Relaxed structures from a DFT study of interstitial W in GeO2 (P3121)

They can include metastable forms and reference structures, such as a clean host or a free molecule. Learned potentials proposed many of the starting structures, and made any amorphous part.

A periodic cell (Ge24O48W, charge +4), relaxed in r2SCAN with forces of up to 0.26 eV/Å left:
73
Lattice="-4.9875 -8.6387 0 -9.9751 0 0 0 0 -11.3487" pbc="T T T"
Ge -5.986 -2.046 -11.344
Ge -9.266 -6.278 -11.185
Ge -11.088 -1.983 -11.22
Ge -13.098 -6.256 -10.995
O -6.854 -0.564 -10.941
O -3.943 -4.742 -10.757
O -1.692 -0.365 -10.834
O -9.282 -4.677 -10.479
O -9.109 -7.572 -10.047
O -6.134 -3.104 -9.96
O -13.729 -7.476 -9.915
O -11.359 -2.961 -9.76
Ge -7.784 -0.264 -9.48
Ge -2.852 -0.054 -9.523
Ge -5.089 -4.407 -9.42
Ge -10.441 -4.338 -9.198
O -6.119 -5.791 -9.088
O -8.863 -1.563 -8.956
O -3.751 -1.491 -9.043
O -11.563 -5.651 -8.818
O -11.775 -8.472 -8.081
O -7.013 -8.218 -8.04
O -4.197 -4.036 -7.94
O -9.332 -4.08 -7.748
Ge -6.239 -6.71 -7.592
Ge -3.516 -2.448 -7.589
Ge -11.388 -6.867 -7.505
Ge -8.654 -2.385 -7.418
O -9.669 -6.877 -7.073
O -6.985 -2.797 -7.073
O -1.872 -2.658 -6.964
O -4.719 -7.13 -6.805
O -7.157 -5.749 -6.389
Ge -8.872 -5.484 -6.413
O -4.371 -1.713 -6.209
O -9.432 -1.588 -6.057
O -12.132 -6.237 -6.037
Ge -6.045 -2.001 -5.819
Ge -1.153 -1.807 -5.597
Ge -3.824 -6.366 -5.512
O -6.787 -0.433 -5.439
O -9.448 -4.424 -5.175
O -1.825 -0.207 -5.19
O -4.372 -4.774 -5.051
O -6.29 -2.823 -4.259
O -8.734 -6.898 -4.073
O -11.24 -2.691 -4.053
Ge -8.034 -8.558 -3.973
O -13.748 -7.492 -4.049
Ge -7.486 -0.162 -3.884
Ge -10.423 -4.209 -3.727
Ge -5.228 -4.093 -3.687
O -3.851 -1.334 -3.354
O -11.574 -5.379 -3.136
O -6.355 -5.376 -3.115
O -8.665 -1.169 -2.953
O -11.318 -8.272 -2.683
O -9.015 -4.117 -2.532
O -7.18 -7.913 -2.431
W -7.815 -6.195 -2.434
O -4.192 -3.859 -2.312
Ge -4.682 -7.934 -2.172
Ge -11.439 -6.672 -1.928
Ge -3.524 -2.289 -1.876
Ge -8.488 -2.54 -1.774
O -9.596 -6.653 -1.6
O -13.291 -6.811 -1.41
O -6.81 -2.809 -1.393
O -1.871 -2.597 -1.353
O -7.554 -5.931 -0.671
O -4.376 -1.568 -0.514
O -9.398 -1.889 -0.419
O -11.342 -6.206 -0.112

A periodic cell (Ge54O108W, charge +4), relaxed in r2SCAN:
163
Lattice="7.4813 -4.3193 -11.3487 0 8.6387 -11.3487 7.4813 4.3193 11.3487" pbc="T T T"
O 7.991 5.92 -18.33
Ge 6.23 3.225 -17.946
O 7.93 2.932 -17.698
O 5.608 4.201 -16.653
O 8.738 5.691 -15.574
O 3.754 5.826 -15.462
O 6.206 1.747 -15.272
Ge 6.887 0.057 -15.172
Ge 4.643 4.35 -15.2
Ge 9.861 4.458 -15.07
O 6.275 7.182 -14.629
O 11.207 7.257 -14.593
O 8.689 3.152 -14.546
O 6.047 4.418 -13.965
W 7.18 2.536 -13.78
O 7.724 0.77 -13.654
O 10.868 4.667 -13.672
Ge 6.516 6.113 -13.261
Ge 11.468 6.257 -13.163
O 5.426 1.978 -12.708
O 8.163 5.846 -12.735
O 3.094 5.97 -12.729
O 7.604 2.81 -12.011
O 5.621 6.631 -11.85
O 10.608 6.886 -11.757
Ge 8.931 6.597 -11.303
Ge 3.929 6.66 -11.342
Ge 6.098 2.405 -11.053
O 10.699 3.801 -10.974
O 8.183 -0.38 -10.905
O 3.398 8.293 -10.927
O 8.252 8.152 -10.85
O 13.287 8.283 -10.765
O 5.598 3.987 -10.608
O 8.768 -3.012 -10.019
O 11.258 1.298 -9.952
O 6.047 1.15 -9.876
O 8.718 5.505 -9.936
O 13.718 5.713 -9.874
O 3.63 5.765 -9.838
Ge 7.202 -0.144 -9.473
Ge 9.746 4.133 -9.531
Ge 2.356 8.629 -9.531
Ge 12.172 8.529 -9.441
Ge 7.3 8.562 -9.415
Ge 4.554 4.406 -9.229
O 8.69 2.792 -9.068
O 6.192 -1.517 -9
O 6.237 7.234 -8.953
O 1.304 7.304 -9.028
O 11.078 7.275 -8.92
O 3.538 3.038 -8.805
O 8.195 0.212 -8.064
O 10.738 4.523 -8.108
O 3.291 8.971 -8.072
O 8.319 8.91 -8.015
O 5.609 4.712 -7.862
O 13.279 8.863 -7.925
Ge 8.923 1.767 -7.639
Ge 11.221 6.116 -7.579
Ge 1.427 6.347 -7.552
Ge 6.353 -2.36 -7.475
Ge 6.407 6.241 -7.511
Ge 3.77 1.96 -7.409
O 10.593 1.582 -7.124
O 12.943 6.071 -7.115
O 5.472 1.696 -7.031
O 8.063 5.951 -7.017
O 10.556 10.271 -6.952
O 2.992 5.944 -6.857
O 10.562 -1.752 -6.179
O 5.499 -1.593 -6.159
O 8.128 2.447 -6.225
O 13.005 2.582 -6.102
O 10.526 6.819 -6.123
O 5.608 6.993 -6.115
O 2.997 2.716 -6
Ge 8.9 -1.933 -5.674
Ge 6.472 2.248 -5.7
Ge 11.315 2.301 -5.674
Ge 3.833 -1.837 -5.611
Ge 1.291 2.507 -5.604
Ge 3.976 6.675 -5.594
Ge 8.847 6.664 -5.603
O 8.229 -0.385 -5.196
O 3.181 -0.269 -5.178
O 6.066 3.902 -5.214
O 10.715 3.888 -5.182
O 0.588 4.077 -5.073
O 3.239 8.188 -5.116
O 8.3 8.265 -5.134
O 11.108 1.253 -4.268
O 6.174 9.961 -4.259
O 6.22 1.268 -4.241
O 1.153 1.474 -4.178
O 4.031 5.558 -4.177
O 8.674 5.605 -4.197
Ge 12.207 -0.031 -3.775
Ge 2.19 0.11 -3.762
Ge 9.72 4.255 -3.771
Ge 7.265 8.681 -3.76
Ge 7.275 -0.06 -3.742
Ge 5.286 4.327 -3.739
O 8.732 2.905 -3.245
O 13.408 3.064 -3.229
O 6.271 7.318 -3.242
O 11.045 7.444 -3.23
O 8.685 11.718 -3.239
O 4.023 3.221 -3.084
Ge 2.601 4.814 -2.687
O 13.209 0.382 -2.373
O 3.304 0.457 -2.433
O 10.772 4.715 -2.401
O 8.257 9.07 -2.353
O 8.287 0.284 -2.341
O 6.223 4.694 -2.323
Ge 13.772 1.954 -1.858
Ge 11.149 6.328 -1.861
Ge 8.911 10.623 -1.872
Ge 8.934 1.849 -1.84
Ge 4.013 1.923 -1.819
Ge 6.604 6.346 -1.808
O 0.528 1.825 -1.492
O 3.381 5.869 -1.494
O 5.663 10.37 -1.351
O 5.636 1.591 -1.289
O 10.599 1.64 -1.301
O 8.293 6.23 -1.341
O 3.009 2.771 -0.63
O 8.139 2.559 -0.433
O 13.031 2.633 -0.412
O 5.731 6.943 -0.398
O 8.141 11.333 -0.442
O 10.637 6.917 -0.289
Ge 1.383 2.387 -0.052
Ge 4.03 6.607 -0.04
Ge 6.481 2.333 0.089
Ge 11.365 2.373 0.114
Ge 6.482 11.049 0.055
Ge 8.937 6.768 0.212
O 5.792 3.895 0.498
O 10.752 3.942 0.613
O 8.35 8.345 0.69
O 6.273 1.275 1.48
O 8.639 5.607 1.496
O 11.248 1.327 1.553
Ge 4.805 4.286 1.911
Ge 9.702 4.292 1.997
Ge 7.238 8.69 2.021
O 8.714 2.91 2.439
O 3.74 2.959 2.37
O 6.162 7.374 2.456
O 5.821 4.669 3.303
O 10.665 4.706 3.419
O 8.187 9.103 3.455
Ge 3.934 1.898 3.766
Ge 8.887 1.857 3.847
Ge 6.349 6.264 3.816
O 5.595 1.674 4.283
O 8.035 6.129 4.32
O 8.074 2.577 5.239
Ge 6.386 2.384 5.692
O 5.748 3.951 6.177

A periodic cell (Ge24O48W, charge +3, atomic moments summing to 0.9 μB), relaxed in r2SCAN with forces of up to 0.33 eV/Å left:
73
Lattice="-4.9875 -8.6387 0 -9.9751 0 0 0 0 -11.3487" pbc="T T T"
Ge -6.008 -1.987 -11.32
Ge -8.754 -6.276 -11.178
Ge -11.032 -2.1 -11.23
Ge -13.338 -6.219 -11.112
O -6.842 -0.482 -10.92
O -1.631 -0.472 -10.853
O -4.122 -4.692 -10.753
O -9.224 -4.736 -10.505
O -8.898 -7.54 -9.997
O -13.834 -7.449 -9.938
O -6.219 -3.011 -9.907
O -11.283 -3.045 -9.756
Ge -7.832 -0.189 -9.491
Ge -2.739 -0.134 -9.506
Ge -5.214 -4.358 -9.395
Ge -10.399 -4.46 -9.233
O -6.257 -5.739 -9.059
O -8.848 -1.56 -8.997
O -3.693 -1.531 -9.039
O -11.57 -5.666 -8.761
O -6.839 -8.301 -8.06
O -11.859 -8.448 -8.049
O -4.296 -4.03 -7.923
O -9.276 -4.136 -7.777
Ge -6.212 -6.73 -7.594
Ge -3.555 -2.476 -7.559
Ge -8.633 -2.416 -7.478
Ge -11.415 -6.865 -7.445
O -9.681 -6.914 -7.066
O -6.969 -2.739 -7.032
O -4.645 -7.032 -6.868
O -1.922 -2.776 -6.95
O -7.158 -5.836 -6.367
Ge -8.865 -5.527 -6.412
O -4.398 -1.623 -6.246
O -9.446 -1.647 -6.127
O -12.122 -6.177 -5.991
Ge -6.073 -1.847 -5.799
Ge -1.145 -1.893 -5.632
Ge -3.826 -6.33 -5.48
O -6.793 -0.289 -5.364
O -1.833 -0.299 -5.3
O -9.423 -4.469 -5.167
O -4.356 -4.708 -5.078
O -6.211 -2.655 -4.234
O -13.861 -7.461 -4.076
O -8.799 -7.033 -4.071
O -11.228 -2.747 -4.072
Ge -7.926 -8.601 -3.984
Ge -7.575 -0.043 -3.818
Ge -10.398 -4.249 -3.713
Ge -5.234 -4.017 -3.733
O -6.552 -5.17 -3.384
O -3.745 -1.354 -3.299
O -11.528 -5.436 -3.118
O -8.664 -1.26 -3.07
O -6.939 -7.817 -2.645
W -7.832 -6.12 -2.575
O -11.444 -8.241 -2.529
O -9.026 -4.111 -2.499
O -4.239 -3.883 -2.309
Ge -4.913 -8.128 -1.841
Ge -11.366 -6.629 -1.81
Ge -8.444 -2.533 -1.833
Ge -3.53 -2.34 -1.837
O -13.616 -6.787 -1.455
O -9.524 -6.621 -1.464
O -6.779 -2.77 -1.381
O -1.88 -2.701 -1.328
O -7.252 -6.008 -0.729
O -4.367 -1.594 -0.472
O -9.355 -1.951 -0.438
O -11.594 -6.071 -0.121

A periodic cell (Ge54O108W, charge +3, atomic moments summing to 0.9 μB), relaxed in r2SCAN with forces of up to 0.11 eV/Å left:
163
Lattice="7.4813 -4.3193 -11.3487 0 8.6387 -11.3487 7.4813 4.3193 11.3487" pbc="T T T"
O 8.008 5.967 -18.324
Ge 6.245 3.221 -17.929
O 7.937 2.867 -17.742
O 5.704 4.228 -16.626
O 8.838 5.934 -15.581
O 3.74 5.822 -15.534
Ge 7.062 0.048 -15.275
O 6.238 1.645 -15.341
Ge 4.68 4.394 -15.202
Ge 9.872 4.596 -15.15
O 8.518 3.451 -14.809
O 6.267 7.253 -14.659
O 11.231 7.317 -14.612
O 8.076 0.872 -13.944
W 7.218 2.624 -13.934
O 6.001 4.532 -13.925
O 10.806 4.744 -13.686
Ge 6.494 6.195 -13.275
Ge 11.444 6.317 -13.176
O 5.516 1.994 -12.778
O 3.091 5.927 -12.774
O 8.143 5.921 -12.758
O 7.748 2.71 -12.077
O 5.594 6.714 -11.865
O 10.582 6.974 -11.78
Ge 3.905 6.609 -11.365
Ge 8.905 6.663 -11.33
Ge 6.272 2.426 -11.14
O 8.322 -0.483 -10.868
O 3.356 8.216 -10.903
O 8.183 8.195 -10.873
O 10.83 3.983 -10.803
O 13.322 8.258 -10.775
O 5.662 3.972 -10.67
O 11.175 1.264 -10.073
O 8.662 -3.145 -9.963
O 6.132 1.137 -9.985
O 8.671 5.58 -9.955
O 3.616 5.656 -9.902
O 13.729 5.667 -9.901
Ge 7.264 -0.13 -9.492
Ge 9.7 4.236 -9.481
Ge 2.329 8.549 -9.502
Ge 12.209 8.535 -9.458
Ge 7.218 8.572 -9.436
Ge 4.597 4.336 -9.298
O 8.668 2.854 -9.082
O 1.287 7.202 -9.059
O 6.247 -1.506 -9.039
O 3.603 2.948 -8.9
O 6.149 7.259 -8.944
O 11.095 7.297 -8.945
O 8.201 0.285 -8.064
O 8.262 8.91 -8.052
O 3.254 8.979 -8.063
O 10.621 4.605 -8.012
O 5.623 4.684 -7.917
O 13.303 8.867 -7.933
Ge 8.844 1.871 -7.606
Ge 1.404 6.244 -7.587
Ge 11.184 6.192 -7.555
Ge 6.377 -2.354 -7.513
Ge 3.813 1.883 -7.497
Ge 6.332 6.242 -7.512
O 5.503 1.66 -7.059
O 10.517 1.664 -7.11
O 12.904 6.1 -7.104
O 8.007 5.981 -7.041
O 10.526 10.238 -7.014
O 3.004 5.981 -6.939
O 10.567 -1.622 -6.263
O 5.477 -1.588 -6.229
O 8.021 2.61 -6.236
O 13.004 2.602 -6.162
O 3.014 2.623 -6.103
O 10.465 6.943 -6.143
O 5.542 6.953 -6.101
Ge 3.816 -1.857 -5.689
Ge 8.912 -1.78 -5.73
Ge 6.372 2.342 -5.684
Ge 1.323 2.397 -5.678
Ge 11.321 2.357 -5.694
Ge 3.888 6.688 -5.582
Ge 8.79 6.699 -5.63
O 3.148 -0.298 -5.256
O 8.186 -0.251 -5.269
O 5.779 3.921 -5.178
O 10.725 3.938 -5.194
O 0.678 3.995 -5.227
O 3.254 8.283 -5.176
O 8.199 8.282 -5.163
O 11.158 1.311 -4.28
O 6.143 9.993 -4.265
O 6.184 1.326 -4.242
O 1.164 1.407 -4.221
O 3.724 5.601 -4.198
O 8.662 5.63 -4.229
Ge 2.197 0.04 -3.801
Ge 7.261 0.012 -3.777
Ge 12.244 0.011 -3.804
Ge 9.724 4.299 -3.787
Ge 7.189 8.672 -3.765
Ge 4.844 4.305 -3.75
O 8.74 2.949 -3.253
O 13.606 3.059 -3.263
O 6.172 7.326 -3.27
O 11.113 7.432 -3.301
O 8.674 11.65 -3.294
O 3.752 3.052 -3.117
O 3.328 0.305 -2.471
O 8.313 0.317 -2.396
O 13.26 0.385 -2.4
O 5.853 4.689 -2.359
O 10.802 4.724 -2.435
O 8.222 9.025 -2.376
Ge 4.003 1.802 -1.865
Ge 8.94 1.877 -1.86
Ge 13.87 1.945 -1.898
Ge 6.454 6.273 -1.882
Ge 11.252 6.328 -1.925
Ge 8.905 10.573 -1.913
Ge 2.219 4.674 -1.586
O 0.613 1.763 -1.48
O 5.674 1.576 -1.394
O 8.141 6.085 -1.414
O 3.027 6.267 -1.446
O 5.63 10.369 -1.359
O 10.607 1.63 -1.334
O 8.122 2.561 -0.455
O 13.086 2.632 -0.475
O 5.658 6.947 -0.452
O 8.139 11.294 -0.487
O 3.166 2.312 -0.383
O 10.573 6.917 -0.424
Ge 1.449 2.219 0.008
Ge 6.447 2.322 0.022
Ge 3.959 6.757 -0.029
Ge 6.489 11.015 0.037
Ge 11.421 2.364 0.051
Ge 8.882 6.693 0.068
O 5.762 3.889 0.435
O 10.772 3.92 0.534
O 8.303 8.269 0.581
O 6.215 1.299 1.44
O 8.657 5.576 1.41
O 11.317 1.344 1.51
Ge 4.752 4.285 1.829
Ge 9.711 4.258 1.912
Ge 7.235 8.613 1.942
O 3.696 2.961 2.315
O 8.707 2.894 2.376
O 6.154 7.305 2.394
O 10.698 4.633 3.331
O 5.725 4.659 3.254
O 8.195 8.995 3.383
Ge 3.91 1.919 3.721
Ge 8.857 1.851 3.793
Ge 6.335 6.22 3.778
O 5.561 1.67 4.262
O 8.012 5.995 4.277
O 8.049 2.577 5.183
Ge 6.367 2.384 5.662
O 5.759 3.969 6.134
